DFT results

At the r²SCAN level, SiSn (space group P3m1) (remark: doubtful: it includes the strain energy of another functional's geometry) shows a ΔE_f of 0.13 eV per atom.
At the PBEsol+D3 level, Ga3Al2AsSb4 (space group #44) shows a ΔE_f of -0.14 eV per atom.
At the MACE-MPA-0+D3(BJ) (machine-learned potential) level, Ge2N2O (space group #36) shows a ΔE_f of -0.69 eV per atom.
At the PET-OMat-S (machine-learned potential) level, ZnNiTe2 (space group #164) shows a ΔE_f of -0.10 eV per atom.
According to GGA-PBEsol, ScAlGa (space group #74) has a ΔE_f of -0.55 eV per atom.
According to MACE-MPA-0+D3(BJ) (machine-learned potential), an atomically thin sheet of HfPtS4 (space group #10) (1-layer) has a ΔE_f of -0.85 eV per atom.
According to GGA-PBE, MoW5C3Si3 (space group #157) (remark: doubtful: it includes the strain energy of another functional's geometry) has a ΔE_f of -0.02 eV per atom.
According to SCAN, ThCu2 (space group #191) has a ΔE_f of -0.22 eV per atom.
According to GGA-PBE, Ge2HfSiN4O2 (space group #1) (remark: doubtful: it includes the strain energy of another functional's geometry) has a ΔE_f of -1.15 eV per atom.
According to PBE+D3(BJ), BiSb3S3Te3 (space group #8) has a ΔE_f of -0.25 eV per atom.
According to GGA-PBEsol, stannic oxide (space group #154) (remark: doubtful: it includes the strain energy of another functional's geometry) has a ΔE_f of -1.36 eV per atom. Experimentally, SnO2 (rutile, P42/mnm) has a formation enthalpy of -138.8 kcal/mol.
At the r²SCAN level, Y4Hf3SnO14 (space group #166) shows a ΔE_f of -3.68 eV per atom.
According to PET-MAD-S 1.6 (machine-learned potential), TaNb2CN2 (space group #71) has a ΔE_f of -1.01 eV per atom.
According to LDA, Ti2IrNiSi2 (space group #31) (remark: doubtful: it includes the strain energy of another functional's geometry) has a ΔE_f of -0.96 eV per atom.
At the MACE-MPA-0 (machine-learned potential) level, RuRh2Al3 (space group #164) shows a ΔE_f of -0.99 eV per atom.
According to MACE-MPA-0 (machine-learned potential), PdNb2O3S3 (space group #8) (remark: doubtful: it includes the strain energy of another functional's geometry) has a ΔE_f of -1.30 eV per atom.
At the GGA-PBEsol level, Zn2SSe (space group P63mc) shows a ΔE_f of -0.73 eV per atom.
At the GGA-PBE level, alpha-quartz silicon dioxide (space group #152) (remark: doubtful: it includes the strain energy of another functional's geometry) shows a ΔE_f of -2.68 eV per atom. Experimentally, SiO2 (P3121) has a formation enthalpy of -217 kcal/mol (α-quartz, 298 K).
According to LDA, ZrCuSiP (space group #129) (remark: doubtful: it includes the strain energy of another functional's geometry) has a ΔE_f of -0.82 eV per atom.
According to LDA, TaW2ZrSe6S2 (space group Pm) (remark: doubtful: it includes the strain energy of another functional's geometry) has a ΔE_f of -0.83 eV per atom.
At the SevenNet-0 (machine-learned potential) level, Nb2AlC MAX phase (space group #194) shows a ΔE_f of -0.56 eV per atom.
According to rev-vdW-DF2, TlTaS3 (space group #62) (remark: doubtful: it includes the strain energy of another functional's geometry) has a ΔE_f of -0.95 eV per atom.
According to PBEsol+D3(BJ), GaAlAs2 (space group Pmc21) (remark: doubtful: it includes the strain energy of another functional's geometry) has a ΔE_f of -0.30 eV per atom.
According to GGA-PBE, SnSiO4 (space group #5) has a ΔE_f of -1.99 eV per atom.
At the PBE+D3(BJ) level, an atomically thin sheet of TaWS4 (space group #8) (1-layer) shows a ΔE_f of -0.95 eV per atom.
According to GGA-PBEsol, MgCd2ZnS4 (space group #82) has a ΔE_f of -0.86 eV per atom.
At the LDA level, an atomically thin sheet of In2TeSe (space group #186) (1-layer) shows a ΔE_f of -0.35 eV per atom.
According to PBE+D3(BJ), a sheet of BiSbSTe2 (space group R3m) (1 layer) has a ΔE_f of -0.15 eV per atom.
At the GGA-PBE level, HfTi3N4 (space group #12) (remark: doubtful: it includes the strain energy of another functional's geometry) shows a ΔE_f of -1.75 eV per atom.
According to SevenNet-l3i5 (machine-learned potential), chalcopyrite cadmium tin arsenide has a ΔE_f of -0.14 eV per atom. Measurements on it find a formation enthalpy of -60.7 kJ/mol, or -0.157 eV/atom.
According to SevenNet-l3i5 (machine-learned potential), trititanium aluminide (space group #194) has a ΔE_f of -0.33 eV per atom. In the lab, it shows a formation enthalpy of -96 kJ/mol.
At the GGA-PBE level, Pb5Se3Te2 (space group #12) (remark: doubtful: it includes the strain energy of another functional's geometry) shows a ΔE_f of -0.48 eV per atom.